{"formula": "rutile HfO2", "sg": "P42/mnm", "case": "(110) surface, 13.8 Å film", "experiment": "bulk HfO2 (monoclinic, P21/c): smallest direct gap 5.61 eV (powder, 300 K, diffuse reflectance)", "xc": "HSE06", "calculated smallest direct gap [eV]": 5.476}
{"formula": "BN", "sg": "No. 42", "xc": "rev-vdW-DF2", "hole effective mass (harmonic mean over directions) [m_e]": 0.927}
{"formula": "HfSnO4", "sg": "No. 11", "xc": "PBE", "calculated smallest direct gap [eV]": 2.695}
{"formula": "hcp Cd (0001)", "sg": "No. 194", "case": "13.2 Å thick film", "experiment": "Cd (P63/mmc): work function 3.94 eV (photoelectric)", "xc": "r2SCAN", "electron work function [eV]": 3.9}
{"formula": "ordered Sc0.6Al0.2Ga0.2N", "sg": "No. 44", "xc": "PET-OMat-S (machine-learned potential)", "average volume per atom [Å³/atom]": 11}
{"formula": "VSe2", "sg": "No. 164", "case": "sheet, 5 monolayers", "experiment": "VSe2 (P-3m1): work function 5 eV (film, 1 layer, 300 K, synchrotron photoemission)", "xc": "rev-vdW-DF2", "electron work function [eV]": 5.3}
{"formula": "Hf2GaSb3", "sg": "No. 115", "case": "neutral boron at an interstitial site, 24-atom host supercell", "xc": "PBEsol", "electronic density of states near the Fermi level (within about 0.4 eV) [states/eV per atom]": 0.355}
{"formula": "ordered Mg0.25Zn0.75S0.5Se0.5 (11-20)", "sg": "No. 156", "case": "6.0 Å thick film", "xc": "r2SCAN+D3(BJ)-ATM", "ionization potential [eV]": 6.2}
{"formula": "ordered Al0.5In0.5Sb0.875As0.125", "sg": "No. 42", "xc": "PET-OMAD-S (machine-learned potential)", "E_form [eV atom⁻¹]": -0.1}
{"formula": "α-cristobalite-like CO2", "sg": "P41212", "case": "(001) surface, 4.2 Å film", "xc": "B3LYP", "electron affinity (EA) [eV]": 3.0}
{"formula": "TiVO4 (010)", "sg": "No. 31", "case": "11.1 Å thick film", "xc": "r2SCAN", "electron work function [eV]": 5.1}
{"formula": "ordered Si0.5Ge0.5 (0001)", "sg": "No. 166", "case": "d_slab = 6.4 Å, hydrogen termination", "xc": "HSE06@PBE", "ionization potential [eV]": 5.1}
{"formula": "Cd3Hg3Se5Te", "sg": "No. 156", "xc": "LAK", "remark": "doubtful: it includes the strain energy of another functional's geometry", "E_form [eV atom⁻¹]": -0.4}
{"formula": "cubic Na3SbSe4 (001)", "sg": "No. 217", "case": "18.5 Å thick film", "xc": "PBE0@PBE", "ionization potential [eV]": 6.6}
{"formula": "ordered Mg0.2Cd0.2Zn0.6Se (11-20)", "sg": "No. 160", "case": "6.1 Å thick film", "xc": "PBE+D3", "electron affinity (EA) [eV]": 3.5}
{"formula": "GeSi2C3", "sg": "No. 156", "xc": "PBEsol", "calculated widest DOS gap near the Fermi level E_F [eV]": 0.901, "calculated energy gap between occupied and unoccupied states [eV]": 0.901}
{"formula": "MgHg2Te3 (100)", "sg": "No. 119", "case": "4.6 Å thick film", "xc": "PBE", "ionization potential [eV]": 5.3}
{"formula": "4H-SiC", "sg": "No. 186", "experiment": "a = 3.08 Å (4H, may contain about 1 at% Al, X-ray diffraction)", "xc": "PBEsol", "cell length a [Å]": 3.078, "length of lattice vector c [Å]": 10.07}
{"formula": "YAuPb (110)", "sg": "No. 216", "case": "9.5 Å thick film", "xc": "PBE", "remark": "doubtful", "electron work function [eV]": 3.4}
{"formula": "C11b NbSi2", "xc": "PW91", "electronic density of states near the Fermi level (within about 0.2 eV) [states/eV per atom]": 0.324, "average band velocity magnitude at E_F [10⁵ m/s]": 6.569}
{"formula": "EuB6", "sg": "No. 221", "case": "neutral europium vacancy, 28-atom host supercell", "xc": "r2SCAN+D4", "remark": "doubtful", "electronic density of states near the Fermi level (within about 0.4 eV) [states/eV per atom]": 0.276, "spin polarization P close to the Fermi level [%]": 72.43}
{"formula": "ordered Sn0.2Si0.3Ge0.5", "sg": "No. 8", "case": "boron dopant on a silicon site (site 2 of 3), 1 out of 9", "xc": "PBE", "remark": "doubtful", "ΔE_sub [eV]": 1.1}
{"formula": "ordered Cd0.5Hg0.5Se (11-20)", "sg": "No. 156", "case": "4.3 Å thick film", "xc": "PBEsol", "ionization potential [eV]": 5.7}
{"formula": "Ge-I", "case": "neutral vacancy, 32 atoms per supercell, pure elements as reference", "experiment": "Ge (Fd-3m): vacancy formation energy 192.9 kJ/mol", "xc": "LDA", "formation energy E_f [eV]": 2.7}
{"formula": "LaMnRuSi2 (100)", "sg": "No. 119", "case": "4.1 Å thick film", "xc": "PBEsol", "electronic density of states near the Fermi level (within about 0.2 eV) [states/eV per atom]": 0.919, "spin polarization P close to the Fermi level [%]": -16.04, "maximum local spin moment [μ_B]": 3.260}
{"formula": "BiSbTe4 (010)", "sg": "No. 12", "case": "6.9 Å thick film", "xc": "PBEsol", "mean NN distance [Å]": 2.922, "slab thickness between the outermost nuclei [Å]": 5.506, "minimum interatomic distance [Å]": 2.766}
{"formula": "YGa2N3", "sg": "P3m1", "case": "neutral Ga vacancy (site 1 of 2), 24-atom cell", "xc": "PBE", "total magnetic moment per cell [μ_B]": 3, "maximum local spin moment [μ_B]": 0.585}
{"formula": "SrTiGeO5", "sg": "No. 14", "case": "neutral oxygen vacancy (site 4 of 5), 32 atoms per supercell, pure elements as reference", "xc": "RPBE", "remark": "doubtful: it includes the strain energy of another functional's geometry", "formation energy E_f [eV]": 5.4}
{"formula": "ordered Ge0.75Si0.25", "sg": "No. 156", "case": "phosphorus dopant on a germanium site (site 5 of 9), 1 out of 27", "xc": "PBEsol", "cell length a [Å]": 3.954, "length of lattice vector c [Å]": 19.55, "average distance from the impurity site to the 4 nearest atoms [Å]": 2.366, "per-atom volume change ΔV/V_0 [%]": -0.437}
{"formula": "Ba2N (11-20)", "sg": "No. 166", "case": "9.8 Å thick film", "experiment": "bulk Ba2N (R-3m): band gap 0 eV (metallic, no gap)", "xc": "PBE", "calculated bandgap [eV]": 0.0}
{"formula": "Sc2AlN3", "sg": "No. 10", "xc": "SevenNet-l3i5 (machine-learned potential)", "bulk modulus [GPa]": 200}
{"formula": "VNbC2", "sg": "No. 187", "case": "sulfur dopant on a carbon site, 1 out of 18", "xc": "r2SCAN", "remark": "doubtful: it includes the strain energy of another functional's geometry", "ΔE_sub [eV]": -1.3}